Computed values

SnSiO4 (P21) | MACE-MPA-0+D3(BJ) (machine-learned potential) | bulk modulus K: 29 GPa
Ti3CaBa2O9 (#123) | rigid-ion Morse (force field) | bulk modulus K: 166 GPa
ScGaN2 (P3m1) | PBEsol | bulk modulus K: 160 GPa
Ni2Ir3FeSi3 (#156) | MACE-MPA-0 (machine-learned potential) | bulk modulus K: 202 GPa
Pb3S2Se (Cmmm) | PET-OMAD-S (machine-learned potential) | bulk modulus K: 52 GPa
Zr3Si3N8 (#146) | PET-OMat-S (machine-learned potential) | bulk modulus K: 146 GPa
Sr2CsAsI2 (#187) | PET-OMAD-S (machine-learned potential) | bulk modulus K: 21 GPa
Sn2SbBr (#187), using the Sn2SbCl cell parameters | PBEsol (remark: doubtful: differences from other cells or methods may come from unequal k-meshes, smearings or other settings) | bulk modulus K: 49 GPa
Sn3La (#221), using the LaPb3 cell parameters | PET-OMat-S (machine-learned potential) | bulk modulus K: 35 GPa [measured: unstrained Sn3La (Pm-3m): bulk modulus 51.5 GPa (295 K, from elastic constants of the neutron phonon dispersion)]
ordered Sc0.5In0.5N (#129) | PET-OMAD-S (machine-learned potential) | bulk modulus K: 183 GPa
AlCo3 (Pm-3m) | MACE-MPA-0 (machine-learned potential) | bulk modulus K: 163 GPa
BiSe3 (#123) | PET-OMAD-S (machine-learned potential) | bulk modulus K: 70 GPa